DFT results

* rutile-type silica: SevenNet-0 (machine-learned potential) mean atomic volume 8.0 A^3/atom; vs experimental value: volume = 7.79 Å³/atom (diffraction)
* SiSn (space group Pmma, no. 51), (001) in-plane biaxial strain of -0.8%: GGA-PBEsol mean atomic volume 26.4 A^3/atom
* yttrium scandium gallium nitride (YScGaN3) (space group Imm2, no. 44), 10 GPa: GGA-PBEsol mean atomic volume 11.2 A^3/atom
* Mn-Fe compound MnFe3 (space group Pmm2, no. 25), (010) in-plane biaxial strain of -1.6%: MEAM (force field) mean atomic volume 11.7 A^3/atom
* gallium aluminum nitride (Ga2AlN3) (space group P3m1, no. 156), (0001) in-plane biaxial strain of +1%: PET-MAD-S 1.6 (machine-learned potential) mean atomic volume 11.2 A^3/atom
* SnZnCu2S3Se (space group C2, no. 5): r2SCAN meta-GGA mean atomic volume 20.6 A^3/atom
* rock salt sodium iodide: GGA-PBEsol mean atomic volume 32.7 A^3/atom; vs experimental value: volume = 33.90 Å³/atom (diffraction)
* NaAgH2S2 (space group Pccm): PET-OMat-S (machine-learned potential) mean atomic volume 20.7 A^3/atom
* rutile TiO2 (space group P42/mnm), -1.5% biaxial strain in the (001) plane: MACE-MPA-0+D3(BJ) (machine-learned potential) mean atomic volume 10.3 A^3/atom; vs experimental value: unstrained TiO2 (P42/mnm): volume = 10.41 Å³/atom (diffraction)
* α-titanium: spline MEAM (force field) mean atomic volume 17.4 A^3/atom; vs experimental value: volume = 17.66 Å³/atom (diffraction)
* BaSrTi2O6 (BST50) (space group P4/mmm, no. 123), (100) in-plane biaxial strain of +1.2%: rigid-ion Morse (force field) mean atomic volume 12.6 A^3/atom
* lanthanum yttrium aluminum oxide (La2YAlO6) (space group P4/mmm, no. 123): GGA-PBE mean atomic volume 13.6 A^3/atom
* W-Mo compound W2Mo (space group Fmmm, no. 69), uniaxial strain ε = +1.5% along [010]: GGA-PBEsol mean atomic volume 15.7 A^3/atom
* Sc2GaAl2Sb5 (space group Imm2): GGA-PBEsol mean atomic volume 31.2 A^3/atom
* lutetium scandium gallium nitride (LuScGa6N8) (space group C2/m, no. 12): GGA-PBEsol mean atomic volume 10.3 A^3/atom
* Ge3Si7 (space group R3m), +0.8% biaxial strain in the (010) plane: GFN1-xTB (tight binding) mean atomic volume 22.8 A^3/atom
* hafnium tin oxide (HfSn3O8) (space group Pm, no. 6), uniaxial strain ε = +0.8% along [100]: GGA-PBE mean atomic volume 18.9 A^3/atom
* Si3P4 (space group I-43d, no. 220): AM05 mean atomic volume 18.0 A^3/atom
* TaPtAl2 (space group Pmc21): GGA-PBEsol mean atomic volume 15.6 A^3/atom
* AlGa5P4As2 (space group P3m1, no. 156): GGA-PBE mean atomic volume 22.1 A^3/atom
* Ni8GeSi7 (space group Pm, no. 6), (100) in-plane biaxial strain of +3%: GGA-PBEsol mean atomic volume 12.3 A^3/atom
* ZnMgSi2N4 (space group Pc, no. 7), uniaxial strain ε = +1.2% along [010]: PET-OMat-S (machine-learned potential) mean atomic volume 10.8 A^3/atom
* tin silicide (SnSi5) (space group C2/m, no. 12): GFN1-xTB (tight binding) mean atomic volume 23.3 A^3/atom
* silver telluride (AgTe3) (space group Im-3m, no. 229), uniaxial strain ε = -1.5% along [111]: DFT-LDA mean atomic volume 26.7 A^3/atom; vs experimental value: unstrained AgTe3 (R3m): volume = 28.44 Å³/atom (diffraction)